Simulation summary

With PBE, we obtain for the (11-20) surface of AlBNP in P3m1, No. 156 (film 11.1 angstroms in thickness) a conduction band minimum below the vacuum level of 3.5 eV.

With PBE, we obtain for the (010) surface of ZrTiSi₂ in Pmc2₁, No. 26 (film 5.2 angstroms in thickness) a calculated band gap of 0.0 eV.

Calculations on SnPbSi₄C₅Ge in Cm, No. 8 with PBEsol yield a ΔE_f of 0.5 eV per atom.

With PBE0@PBE, we obtain for LaLuY₂O₆ in Pm, No. 6 a calculated band gap of 6.6 eV.

Calculations on Tl₂BiSbSe₄ in C2/m, No. 12 with PET-OMat-S (machine-learned potential) yield a bulk modulus B_0 of 35 GPa.

With r²SCAN, we obtain for tr6-calcium disilicide a cell parameter a of 3.868 angstrom and a unit cell dimension c of 30.34 angstrom. When it is measured, a = 3.856, c = 30.652 Å (6R polytype, hexagonal setting, powder X-ray diffraction with LaB6 standard).

With PBEsol, we obtain for the (001) surface of Cu4TiS4 in I-42m (20.9 Å film) a conduction band minimum below the vacuum level of 4.7 eV.

With r²SCAN, we obtain for a slab model of the (10-10) surface of tantalum mononitride (TaN) (film thickness ~8 Å) a density of states N(E) averaged over approximately E_F ± 0.2 eV of 0.380 states/eV per atom.